scheelite thorium germanate, (001)-plane biaxial strain: +1.5%
functional: PBEsol
effective mass of electrons: 0.55 m_0

Ga4Al4P3As5 (space group Pm), +1.6% strain along [010], no Poisson relaxation
functional: r2SCAN
effective mass of electrons: 0.18 m_0

W3MoS6Se2 (space group Imm2)
functional: PBE+D3(BJ)
remark: doubtful
effective mass of electrons: 0.58 m_0

Ba4SnZr5O15 (space group Cmmm)
functional: PBEsol
effective mass of electrons: 0.90 m_0

CdZnNb2Se7 (space group C2)
functional: LDA
remark: doubtful
effective mass of electrons: 0.79 m_0

Al4Br7 (space group R-3m)
functional: PBEsol
effective mass of electrons: 0.42 m_0

WSO6 (space group P4212)
functional: PBE
effective mass of electrons: 0.97 m_0

cadmium thiogallate (space group Fd-3m)
functional: AM05
effective mass of electrons: 0.11 m_0
observed: CdGa2S4 (I-4): electron mass = 0.19 m_e (single crystal, in the basal plane, 10 K, analysis of measured exciton spectra)

MgZn3S4 (space group Pm)
functional: PBEsol
effective mass of electrons: 0.19 m_0

AsFeO3 (space group R3m), [1-100]–[0001] shear strain: +4.5%
functional: PBE
remark: doubtful
effective mass of electrons: 4.45 m_0

alpha-cristobalite silica (space group P43212)
functional: PBEsol
effective mass of electrons: 0.53 m_0
observed: SiO2 (amorphous): electron mass = 0.5 m_e (film, tunnelling effective mass, thermally grown thin oxide, Fowler-Nordheim tunnelling)

NaCaIn3P4 (space group P-43m)
functional: PBE
effective mass of electrons: 0.07 m_0